Simulation summary

Task: estimate the MACE-MPA-0 (machine-learned potential) result for LaFeN₂ [No. 152].
Answer: bulk modulus 126 GPa

Task: estimate the MS2 result for Cs₂SiH₆ [No. 225] (+2% uniaxial strain along [001]).
Answer: volume 17.0 Å³/atom

Task: estimate the r2SCAN meta-GGA result for La₈P₂Te₄SeS [No. 12].
Answer: theoretical band gap 0.00 eV

Task: estimate the MACE-MPA-0 (machine-learned potential) result for Zn6Te5O [I222].
Answer: shear modulus (Hill average) 22.75 GPa, Young's modulus (Hill average) 59.91 GPa, Poisson's ratio (Hill average) 0.317, longitudinal speed of sound in a polycrystal 3.700 km/s, transverse speed of sound in a polycrystal 1.917 km/s and elastic Debye temperature 223.4 K

Task: estimate the r2SCAN meta-GGA result for Ag₂CuAu₉ [No. 12] (-0.75% biaxial strain in the (100) plane).
Answer: theoretical band gap 0.00 eV

Task: estimate the MACE-MPA-0 (machine-learned potential) result for MgCd₃Hf₄N₈ [No. 5].
Answer: bulk modulus 120 GPa

Task: estimate the r2SCAN meta-GGA result for B₄NP₂Sb [No. 6].
Answer: mean distance from the B site to its first shell of neighbours 1.874 Å

Task: estimate the vdW-DF2 result for 1T-TiTe₂ (+1% uniaxial strain along [11-20]).
Answer: density of states within about 0.2 eV of the Fermi level 0.573 states/eV per atom, mean Fermi velocity 2.413 10⁵ m/s, energy relative to the unstrained cell 0.475 meV/atom and uniaxial stress, positive in tension 0.521 GPa

Task: estimate the GGA-PBEsol result for Sn3GeN2 [P63/mmc].
Answer: volume 16.8 Å³/atom

Task: estimate the PET-OMAD-S (machine-learned potential) result for Zr₄NbN₄ [No. 87] (remark: without LO-TO splitting).
Answer: top optical phonon 563 cm-1

Q: What does r2SCAN meta-GGA give for Ga7P4As3 [R3m]?
A: The mean electron mass is 0.20 m_e.

Task: estimate the GGA-PBEsol result for AlN [F-43m].
Answer: theoretical smallest direct gap 4.027 eV
When AlN (F-43m) is measured, the smallest direct gap is 5.93 eV (film, spectroscopic ellipsometry).

Task: estimate the HSE06 hybrid DFT result for SrAg₂Se₂ [No. 15].
Answer: theoretical smallest direct gap 1.571 eV and hole mass (harmonic mean over directions) 0.554 m_e

Q: What does SCAN+rVV10 give for NaTiS₂ [No. 164] (at 15 GPa)?
A: The volume is 15.3 Å³/atom.
When NaTiS2 (R-3m) at ambient pressure is measured, the volume is 17.87 Å³/atom (diffraction).

Q: What does DFT-LDA give for hcp Al (-1.6% uniaxial strain along [0001]) (remark: doubtful: the k-mesh, or the interpolation on it, may be too coarse)?
A: The energy relative to the unstrained cell is 2.505 meV/atom and the uniaxial stress, positive in tension is -3.036 GPa.

Q: What does PET-OMAD-S (machine-learned potential) give for Sr₂MgSe₃ [No. 164]?
A: The volume is 26.3 Å³/atom.

Q: What does rev-vdW-DF2 give for OCl2 [I41/amd] (at 0.5 GPa)?
A: The mean electron mass is 0.62 m_e.

Task: estimate the vdW-DF3-opt1 result for PtCo₃Al₄ [No. 123].
Answer: volume 12.1 Å³/atom

Q: What does HSE06 hybrid DFT give for W₄Mo₃ [No. 166] (-2.4% biaxial strain in the (0001) plane)?
A: The density of states within about 0.2 eV of the Fermi level is 0.340 states/eV per atom, the energy relative to the unstrained cell is 31.22 meV/atom and the mean in-plane stress, positive in tension is -13.32 GPa.

Q: What does HSE06 hybrid DFT give for TiGeO₄ [No. 82] (on the lattice of SiGeO4) (remark: doubtful: two programs disagree under PBEsol)?
A: The theoretical band gap is 6.19 eV.

Q: What does HSE06 hybrid DFT give for Zr₄IrRh₃As₄ [No. 215]?
A: The mean electron mass is 0.94 m_e.

Q: What does MACE-MPA-0 (machine-learned potential) give for FeCo3Al2 [P4/mmm]?
A: The shear modulus (Hill average) is 112.1 GPa, the Young's modulus (Hill average) is 280.3 GPa, the elastic constant C11 is 303.2 GPa, the elastic constant C12 is 136.0 GPa, the elastic constant C13 is 133.3 GPa and the elastic constant C33 is 273.8 GPa.

Task: estimate the r2SCAN meta-GGA result for In₂AlGaSe₆ [No. 1] (+2.25% uniaxial strain along [001]).
Answer: volume 27.8 Å³/atom

Task: estimate the GGA-PBEsol result for Sc₈Co₄SnSb₃ [No. 8].
Answer: energy of formation -0.62 eV/atom

Task: estimate the GGA-PBEsol result for Na₂SrO₂ [No. 164].
Answer: lattice constant a 3.749 Å, lattice constant c 6.184 Å, density 3.654 g/cm³ and mean distance to the nearest neighbour 2.382 Å

Q: What does SevenNet-l3i5 (machine-learned potential) give for ZrTaNi₂Ge₄ [No. 99]?
A: The lowest optical phonon at the zone centre (negative if imaginary) is 93.92 cm⁻¹.

Q: What does PET-OMat-S (machine-learned potential) give for AuBiS₂ [No. 166] (remark: without LO-TO splitting)?
A: The top optical phonon is 230 cm-1.

Q: What does PBE0 give for C₁₆H₄Cl₄N₄ [No. 2] (+0.5% biaxial strain in the (001) plane)?
A: The theoretical band gap is 2.97 eV.

Task: estimate the r2SCAN meta-GGA result for ordered Mg₀.₇₅Hg₀.₂₅Se [No. 25] (remark: without LO-TO splitting).
Answer: top optical phonon 311 cm-1

Q: What does r2SCAN meta-GGA give for cubic LaAlO₃ [No. 221] (+1% biaxial strain in the (001) plane)?
A: The energy relative to the unstrained cell is 2.447 meV/atom and the mean in-plane stress, positive in tension is 3.818 GPa.

Task: estimate the vdW-DF-cx result for 2H-YCuO₂ (-4.5% biaxial strain in the (0001) plane, other dimensions held).
Answer: mean electron mass 0.77 m_e

Task: estimate the r²SCAN+D3(BJ) result for monoclinic GaTe.
Answer: lattice constant a 17.57 Å, lattice constant b 4.087 Å, lattice constant c 10.53 Å, density 5.391 g/cm³, mean distance to the nearest neighbour 2.540 Å and β of the conventional cell 105.2 °
In the lab, it shows a = 17.404, b = 4.077, c = 10.456 Å (on the paper's own axes) and a density of 5.44 g/cm³ (monoclinic).